Simulation summary

Zr4Mn3Fe3Si2 [P-6m2], (20-21) surface by r2SCAN -> γ_surf 2.1 J m-2
double perovskite TiMgLa2O6 by r2SCAN -> atomic volume 12 Å³ per atom [experimental value: volume 12.10 Å³/atom (diffraction)]
InSn4Sb [R-3m] by r2SCAN -> formation energy 0.0 eV/atom
cubic Pa3Si [Pm-3m] by PBEsol -> formation energy -0.3 eV/atom
Be2TiO4 [R-3] by r2SCAN -> atomic volume 10 Å³ per atom
monoclinic LiP3H2 [Cc] by the study of doping limits (r²SCAN, against HSE06's band edges) -> p-type pinning energy relative to the VBM 0.73 eV, n-type dopability limit below the conduction-band minimum (CBM) 0.59 eV, lesser of the p-type doping limit above EV and the n-type doping limit below EC 0.59 eV
triclinic FeGeSi30 [P1] by HSE06 -> theoretical bandgap 1.2 eV
monoclinic In3O6H4F [P2_1/m] by HSE06+D3 -> formation energy -1.5 eV/atom
tetragonal In2TeS4 [I4/m], neutral Te vacancy by r²SCAN+rVV10 -> change in total cell magnetization due to one vacancy 0.00 μB
trigonal Hf9Be8Te8 [P-3m1] by r²SCAN+rVV10 -> formation energy -0.5 eV/atom
ScFe6In2Sn4 [P6/mmm] by r2SCAN (remark: the magnetic order is undecided) -> maximum on-site magnetic moment 2.72 μB, saturation magnetization 0.00 T, absolute value of the spin polarization at EF 0.00 %, min(E_non-FM) − EFM -2.5 meV per magnetic atom
CaNdNiTaO6 [Pc] by PBE0 -> formation energy -3.0 eV/atom
ZnAlMoO4 [R3m] by r2SCAN -> B0 217 GPa
tetragonal Mo8PdBa23O48 [P4/m] by r²SCANh -> theoretical direct gap Eg^dir 1.69 eV, theoretical energy gap including spin-orbit interaction 1.40 eV, density ρ 6.12 g/cm^3, signed distance to the hull of all other phases (positive above) 39 meV atom⁻¹
triclinic SnZrSr2Si2O10 [P-1] by r2SCAN (remark: without LO-TO splitting) -> highest-frequency Γ mode without LO–TO splitting 952 cm-1
monoclinic Bi3AuPd [P2_1/m], slab: large by r2SCAN -> E_ads(H) from r2SCAN 0.29 eV